crystal & space group & case & theory & remark & result & expt. \\
\hline
As4TiZr3 & P3m1 & - & MACE-MPA-0 (machine-learned potential) & - & energy of formation -1.09 eV per atom & - \\
C5MoW4 & P-6m2 & - & PET-OMAD-S (machine-learned potential) & - & elastic constant C44 257.6 GPa; Poisson's ratio (Hill average) 0.220 & - \\
NiPt9Sc2 & P4/mmm & Sc-site Ti (TiSc), 1 out of 4 & PBEsol & - & lattice constant a 3.902 Å; lattice constant c 11.71 Å; mean distance from the doped site to its 12 nearest neighbours 2.752 Å; change in volume per atom -0.746 % & - \\
GeIrTi & Pnma & neutral Ti on the Ge site (TiGe), vs. pure elements, 24 atoms/cell & r2SCAN+SOC & doubtful: it includes the strain energy of another functional's geometry & defect formation energy 0.93 eV & - \\
InAl2N3 & Imm2 & (100) surface, 9.6 Å film & TM & - & ionization potential 5.43 eV & - \\
(10-10) Sb2Sc6W surface & P-62m & film 13.1 angstroms in thickness & PBEsol & - & work function 3.19 eV & - \\
(0001) Mo3Nb4V2 surface & P-3m1 & film 16.3 angstroms in thickness & r2SCAN & - & mean distance to the nearest neighbour 2.638 Å; distance between the film's outermost nuclei 14.87 Å; shortest distance between two atoms 2.464 Å & - \\
YScZnIn & F-43m & (110) surface, 5.0 Å film & LDA & - & density of states within about 0.2 eV of the Fermi level 1.582 states/eV per atom & - \\
IrSn4 & P4/nbm & - & vdW-DF2 & - & computed band gap 0.00 eV & IrSn4 (I41/acd): band gap = 0 eV (a metal, no gap) \\
RuAsP & P2/m & neutral As-on-Ru antisite (next to 2 As and 4 P), 24-atom cell, from the pure elements & MACE-MPA-0+D3(BJ) (machine-learned potential) & - & defect formation energy 2.82 eV & - \\
AlAsGa2S3 & Cm & - & vdW-DF-cx & - & computed band gap 1.07 eV & - \\
D0c AlPt3 & - & Al-site Co (CoAl), 1 out of 8 & LDA & doubtful: it includes the strain energy of another functional's geometry & substitution energy 3.44 eV & - \\
NaLiSeO4 & I-4 & (100) surface, 13.2 Å film & HSE06 & - & surface energy 0.31 J/m² & - \\
Au9CuIn2 & P4/mmm & Co substituting for Au (site 4 of 4), 1 in 18 & SOGGA11 & doubtful: it includes the strain energy of another functional's geometry & substitution energy 0.54 eV & - \\
Fe2NNiZn & P4/mmm & Ni-site Mn (MnNi), doped with 25% manganese & vdW-DF-cx & - & density of states within about 0.4 eV of the Fermi level 0.916 states/eV per atom; spin polarisation near the Fermi level -30.47 %; net spin moment of the cell 18.83 μB; largest spin moment on one atom 2.698 μB & - \\
(010) AgAu3Sn surface & C2/c & film 14.8 angstroms in thickness & optB88-vdW & - & density of states within about 0.2 eV of the Fermi level 0.278 states/eV per atom & - \\